{"formula": "MgTcSi", "sg": "P4/nmm", "xc": "a learned potential, at 300 K with vibrations, on a structure that the potential relaxed and DFT didn't", "volume at 300 K with vibrations by a learned potential [Å³ per atom]": 16.84}
{"formula": "Mo2Zr3Ge3B", "sg": "P63/mcm, no. 193", "xc": "a learned potential, at 300 K with vibrations, on a structure that the potential relaxed and DFT didn't", "volume at 300 K with vibrations by a learned potential [Å³ per atom]": 15.98}
{"formula": "AlEuNdO4", "sg": "I4mm, no. 107", "xc": "a learned potential, at 300 K with vibrations, on a structure that the potential relaxed and DFT didn't", "volume at 300 K with vibrations by a learned potential [Å³ per atom]": 12.24}
{"formula": "La2Pd3Ge4", "sg": "Cmcm", "xc": "a learned potential, at 300 K with vibrations, on a structure that the potential relaxed and DFT didn't", "volume at 300 K with vibrations by a learned potential [Å³ per atom]": 19.92}
{"formula": "Pd3Mg", "sg": "Pm-3m, no. 221", "xc": "a learned potential, at 300 K with vibrations, on a structure that the potential relaxed and DFT didn't", "volume at 300 K with vibrations by a learned potential [Å³ per atom]": 14.99}
{"formula": "SnSc3B", "sg": "Pm-3m, no. 221", "xc": "a learned potential, at 300 K with vibrations, on a structure that the potential relaxed and DFT didn't", "volume at 300 K with vibrations by a learned potential [Å³ per atom]": 19.98, "expt.": "volume 19.10 Å³/atom (diffraction)"}
{"formula": "InPd2Rh2Tb3", "sg": "P4/mmm, no. 123", "xc": "a learned potential, at 300 K with vibrations, on a structure that the potential relaxed and DFT didn't", "volume at 300 K with vibrations by a learned potential [Å³ per atom]": 19.61}
{"formula": "LuB2C2", "sg": "P4/mbm", "xc": "a learned potential, at 300 K with vibrations, on a structure that the potential relaxed and DFT didn't", "volume at 300 K with vibrations by a learned potential [Å³ per atom]": 9.69, "expt.": "volume 9.76 Å³/atom (diffraction)"}
{"formula": "Nb3AsTe3", "sg": "P63/m, no. 176", "xc": "a learned potential, at 300 K with vibrations, on a structure that the potential relaxed and DFT didn't", "volume at 300 K with vibrations by a learned potential [Å³ per atom]": 23.88}
{"formula": "BaCu2S2", "sg": "P-3m1", "xc": "a learned potential, at 300 K with vibrations, on a structure that the potential relaxed and DFT didn't", "volume at 300 K with vibrations by a learned potential [Å³ per atom]": 20.49, "expt.": "BaCu2S2 (Pnma): volume 19.51 Å³/atom (diffraction)"}
{"formula": "Ir3Zr3Hf2N", "sg": "P63/mcm, no. 193", "xc": "a learned potential, at 300 K with vibrations, on a structure that the potential relaxed and DFT didn't", "volume at 300 K with vibrations by a learned potential [Å³ per atom]": 16.94}
{"formula": "CdHg3Zr5", "sg": "I4mm, no. 107", "xc": "a learned potential, at 300 K with vibrations, on a structure that the potential relaxed and DFT didn't", "volume at 300 K with vibrations by a learned potential [Å³ per atom]": 21.22}